half-Heusler HfRhBi; GW (G0W0@r²SCAN); calculated smallest direct gap 0.543 eV
rhombohedral BaTiO3; SCAN0; calculated smallest direct gap 5.174 eV; vs experimental value: BaTiO3 (tetragonal, P4mm): smallest direct gap = 3.05 eV (single crystal, 298 K, from k^2 extrapolation, optical absorption edge)
ZrO2 (P42/nmc), at 20 GPa; HSE06; calculated smallest direct gap 5.880 eV; vs experimental value: ZrO2 (tetragonal, P42/nmc): smallest direct gap = 5.87 eV (film, nanostructure, 5 nm layers in Al2O3 nanolaminate, Al2O3 absorption subtracted, optical transmission and reflection)
ZnAl2GeO6 (P-3m1); r²SCAN0; calculated smallest direct gap 1.652 eV
2H-SnS2 (P-3m1); PBE0; calculated smallest direct gap 3.397 eV; vs experimental value: smallest direct gap = 2.88 eV (CdI2 type (C6), direct transition, optical absorption)
B3P2Sb (Imm2); r2SCAN; calculated smallest direct gap 0.983 eV
tetragonal SrC2 (I4/mmm), +2.4% biaxial strain in the (110) plane, other dimensions held; HSE06; calculated smallest direct gap 3.814 eV; energy relative to the unstrained cell 9.500 meV/atom; mean in-plane stress, positive in tension 3.154 GPa
CsBaCO3F (P-6m2), with the lattice vectors of CsSrCO3F; HSE06; calculated smallest direct gap 6.293 eV
RuAsSe (P21/c); HSE06; calculated smallest direct gap 1.691 eV
RbNaZn2As2 (P-3m1); GW (G0W0@HSE06); calculated smallest direct gap 1.313 eV
Si2SeS2 (Cc); HSE06; calculated smallest direct gap 2.904 eV
Ga2S3 (Imm2), +0.5% (001) biaxial strain; PBEsol; calculated smallest direct gap 1.487 eV; vs experimental value: unstrained Ga2S3 (monoclinic, Cc): band gap = 3.05 eV (single crystal, 300 K, thermoreflectance)